First-principles data

cassiterite (tin(IV) oxide), (100)-oriented surface, 11.9-Å-thick slab / PW91 (remark: doubtful: it includes the strain energy of another functional's geometry) / surface energy 1.1 J/m²
filled skutterudite Fe4LaP12 / GGA-PBE / lattice constant a 7.826 Å [experimental value: a = 7.832 Å (filled skutterudite)]
palladium monosilicide (Pmmn) / vdW-DF (remark: doubtful: it includes the strain energy of another functional's geometry) / energy of formation -0.2 eV per atom [experimental value: PdSi (Pnma): formation enthalpy -57.7 kJ/mol (298 K)]
zinc-blende gallium monophosphide (F-43m) / GGA-PBEsol / volume 21 Å³ per atom [experimental value: volume 20.24 Å³/atom (diffraction)]
SnHfS4 (110) (Imma), 7.8-Å-thick slab / PET-OMAD-S (machine-learned potential) / surface energy 0.5 J/m²
ordered Al0.375In0.375Ga0.25N (Cm) / GGA-PBEsol / density 5.628 g/cm³ / mean distance to the nearest neighbour 1.941 Å / lattice constant a 10.72 Å / lattice constant b 6.563 Å / lattice constant c 7.797 Å / β of the conventional cell 133.3 °
ordered Ge0.1Si0.9 (I-4m2) / GGA-PBEsol / energy of formation 0.0 eV per atom
CuCaP (P63/mmc), Pd substitutional on Cu, site fraction 1/8 / SevenNet-l3i5 (machine-learned potential) / substitution energy -0.4 eV